Calculated properties

Crystal, Symmetry, System, Method, Remark, Result, experiment
Y2HfP3, I4/mmm, -, r2SCAN, -, density of states within about 0.4 eV of the Fermi level 0.256 states/eV per atom, -
HfNi3Ge2, P63/mmc, "(10-10) surface, 3.5 Å film", r2SCAN, -, surface energy 1.73 J/m², -
monoclinic Sc3NiZn2, C2/m, -, PBEsol, -, density of states within about 0.4 eV of the Fermi level 0.749 states/eV per atom, -
CaLa2ZrO6, P21/c, -, LDA, doubtful: it includes the strain energy of another functional's geometry, formation energy -3.66 eV per atom, -
tetragonal LaNi4Ge2 (101), I4/mcm, 7.8 Å slab, r2SCAN, -, mean distance to the nearest neighbour 2.406 Å; distance between the film's outermost nuclei 6.985 Å; shortest distance between two atoms 2.306 Å, -
trigonal AlBN2, P3m1, -, PBE0, -, computed widest gap near the Fermi level 6.339 eV; computed gap between filled and empty levels 6.339 eV, -
rhombohedral Mg2Cd2Se3Te, R3m, "As at the Te position (As_Te), 1 out of 4", r2SCAN, "doubtful: the moment doesn't fit the electron count, so bands are partly filled on this k-mesh", computed widest gap near the Fermi level 0.885 eV; computed gap between filled and empty levels 0.000 eV, -
NaMgSb, P4/nmm, "Si substituting for Sb, 1 in 16", PBEsol, -, substitution energy 1.91 eV, -
Mo3N2, R-3m, "(10-11) surface, 9.8 Å film", PBEsol, -, surface energy 2.77 J/m², -
trigonal Zr2Pd4ZnAl, P-3m1, "neutral vacancy on the Zn sublattice (V_Zn), vs. pure elements, 72 atoms/cell", MACE-MPA-0 (machine-learned potential), -, formation energy 1.65 eV, -
hexagonal ScVB4, P6/mmm, -, r2SCAN, -, volume 8.8 Å³ per atom, -
1T-PtSe2, P-3m1, -, r2SCAN, -, density of states within about 0.2 eV of the Fermi level 0.231 states/eV per atom; mean Fermi velocity 4.140 10⁵ m/s, -
YbAs, Fm-3m, "La substituting for Yb, 1 in 16", HSE06, -, density of states within about 0.4 eV of the Fermi level 1.003 states/eV per atom, -
tetragonal Hf4ZnGa, P4/mcc, "Cd at the Ga position (Cd_Ga), 1 out of 4", AM05, -, density of states within about 0.4 eV of the Fermi level 1.037 states/eV per atom, -
monoclinic Hf5TeSe7, Cm, -, r2SCAN, -, density of states within about 0.4 eV of the Fermi level 0.385 states/eV per atom; energy of mixing from Hf5Te8 and Hf5Se8 in the C2/m structure 10.16 meV/atom, -
tetragonal BaMgPt2In, I-4m2, "Cd at the In position (Cd_In), 1 out of 5", SevenNet-0 (machine-learned potential), -, substitution energy 0.37 eV, -
SrPF, Cmcm, -, HSE06, -, volume 19.2 Å³ per atom, -
Ti6Ga2C, Fm-3m, -, HISS, -, computed band gap 0.00 eV, -
Sn6Ge7Si3, Pm, "neutral Ge-on-Si antisite (site 2 of 3), 32-atom cell, from the pure elements", MACE-MPA-0 (machine-learned potential), -, formation energy -0.16 eV, -
Sc2ZnAl3, P63/mmc, "(10-10) surface, 9.2 Å film", PBEsol, -, surface energy 1.50 J/m², -
spinel CdIn2Se4, -, "neutral In-on-Cd antisite (In_Cd), 28 atoms/cell", HSE06, -, computed widest gap near the Fermi level 0.669 eV; computed gap between filled and empty levels 0.000 eV, undoped CdIn2Se4 (P-42m): band gap = 1.55 eV (photocurrent spectral response in a photoelectrochemical cell)
tetragonal FePt4Ni3, I4/mmm, "neutral vacancy on the Fe sublattice (V_Fe), 32 atoms/cell", PBEsol+DMFT, -, largest lasting moment of a d shell in the paramagnet 2.833 μB; largest instantaneous moment of a d shell 2.996 μB, -
C11b Ti2Pd, -, -, LDA, -, density of states within about 0.4 eV of the Fermi level 0.798 states/eV per atom, -
W2N3, P63/mmc, "sheet, 3 layers", HSE06+D3(BJ), -, computed band gap 0.00 eV, -